Computed values

[PET-OMat-S (machine-learned potential)] VNb2GeSi5 in I4mm, tetragonal: lowest optical phonon frequency at Γ (imaginary shown as negative) = 111.2 cm⁻¹
[PET-OMat-S (machine-learned potential)] Ge2SSe in R-3m, rhombohedral (remark: without LO-TO splitting): maximum zone-center phonon frequency (no LO-TO splitting) = 178 cm⁻¹
[r²SCAN] NaLaZr2O6 in Imm2, orthorhombic: formation enthalpy = -3.5 eV per atom
[PBE+U] Li4Rh3CoO8 in P-1: formation enthalpy = -1.6 eV per atom
[r²SCAN] SnHgSeTe in R3m, rhombohedral: density of electronic states g(E) within roughly 0.2 eV on either side of the Fermi level = 0.412 states/eV per atom, average Fermi velocity = 6.743 10⁵ m/s
[LAK] Mg2SSe in R3m, rhombohedral: theoretical minimum direct band gap = 3.814 eV
[RPBE] V2SSe2 in P-3m1, trigonal, at 4 GPa: density of electronic states g(E) within roughly 0.2 eV on either side of the Fermi level = 0.702 states/eV per atom, largest atomic spin magnetic moment = 0.000 μB
[LDA] InGaSe2 in P-6m2, hexagonal: lowest optical phonon frequency at Γ (imaginary shown as negative) = 12.84 cm⁻¹
[PBE] Hf2CoNi3Si4 in C222, -0.75% biaxial strain in the (001) plane: theoretical band gap = 0.0 eV
[r²SCAN] corundum-type Mg4Ta2O9 in P-3c1, trigonal: electron effective mass m* = 1.25 m_0
[LDA] MoSe2, sheet, -1.2% uniaxial strain in its plane, at right angles to a shortest lattice vector: valence band maximum below the vacuum level = 5.4 eV
[r²SCAN] ScAlO3 in C2/c, at 12 GPa: V/N = 9 Å^3/atom; vs measured: ScAlO3 (Pnma) at ambient pressure: volume 9.30 Å³/atom (293 K, diffraction)
[vdW-DF-C09] 2H-WSe2 in P6_3/mmc, hexagonal: theoretical minimum direct band gap = 1.570 eV; vs measured: smallest direct gap 1.69 eV (0 K, reflectance of the A exciton)
[GFN1-xTB (tight binding)] Ti5C2N3 in I4/mmm, tetragonal, uniaxially strained by +1.5% along [001]: E(ε) − E(0) = 2.218 meV atom⁻¹, axial stress under uniaxial loading (tensile positive) = 4.625 GPa
[SevenNet-0 (machine-learned potential)] K2TiTeO6 in Amm2, orthorhombic: bulk modulus K = 113 GPa
[PBE] BaSrNb2O6 in P4/mmm, tetragonal, under biaxial strain of +3% in the (100) plane, other dimensions fixed: density of electronic states g(E) within roughly 0.2 eV on either side of the Fermi level = 0.284 states/eV per atom, direction-averaged in-plane stress σ_ip (positive for tension) = 10.63 GPa